TiCoPtAl [F-43m, No. 216] / WC / net magnetization 0.36 Bohr magnetons per atom
NiCu₂ [Cmmm, No. 65] / DFT-r2SCAN / density 9.291 g/cm³ / mean NN distance 2.484 angstrom / cell length a 3.562 angstrom / cell length b 10.59 angstrom / lattice parameter c 3.521 angstrom / Cu-site bond length averaged over the 12 nearest neighbours 2.503 angstrom
Ni₅GaP [P4/mmm, No. 123] / DFT (LDA) / volume 10.8 Å³/atom
Ti3Ru4Ni2Al3 [P3m1] / PET-OMat-S (machine-learned potential) / ΘD (elastic) 485.2 K
Pd4In3Sn3 [Pm] / DFT-HSE06 (remark: doubtful: it includes the strain energy of another functional's geometry) / total-energy difference E − E(ordered P2/c) -3.893 meV atom⁻¹
W₂Ru₅Ni [Amm2, No. 38] / PET-OMat-S (machine-learned potential) / Hill shear modulus 141.3 GPa / E_Hill 363.3 GPa / isotropic Poisson ratio (VRH) 0.285 / polycrystalline longitudinal sound velocity 5.819 km/s / transverse elastic wave velocity in the polycrystal 3.189 km/s / ΘD (elastic) 440.1 K
C₁₀H₁₀O₂S₂ [C2/c, No. 15], -1.5% biaxial strain in the (010) plane / r2SCAN+rVV10 / ΔE vs. the undeformed cell 0.528 meV atom⁻¹ / average in-plane normal stress (+ tensile, − compressive) -0.606 GPa
Fe₂CoNiGe₈ [Immm, No. 71], -0.8% biaxial strain in the (010) plane / DFT-r2SCAN / electronic density of states near the Fermi level (within about 0.4 eV) 0.266 states/eV per atom / near-EF spin polarization 37.41 % / maximum spin magnetic moment on a single atom 0.983 μB
Zr₄Fe₇Ge₆ [Im-3m, No. 229], +3% biaxial strain in the (001) plane / DFT-PBEsol (remark: doubtful) / electronic density of states near the Fermi level (within about 0.4 eV) 0.800 states/eV per atom / near-EF spin polarization -30.94 % / maximum spin magnetic moment on a single atom 1.260 μB / ΔE vs. the undeformed cell 23.82 meV atom⁻¹ / average in-plane normal stress (+ tensile, − compressive) 8.614 GPa
FeCo3Pd [P21/m] / PBEsol+DMFT / max. long-lived d moment (PM state) 2.487 μB / maximum equal-time d-shell moment 2.743 μB
CoPO [P2₁3, No. 198] / DFT-PBEsol / lowest ω_opt(Γ) (< 0 if imaginary) 198.2 cm-1 / ε∞ (isotropic average) 15.39 / polarization-averaged long-wavelength refractive index 3.923 / optical anisotropy Δn (ne − no) 0.000
W [Fd-3m, No. 227], +2.25% biaxial strain in the (001) plane, other dimensions held / DFT-HSE06 / calculated band gap 0.00 eV; vs lab value: unstrained W (Im-3m): band gap 0 eV (a metal, no gap)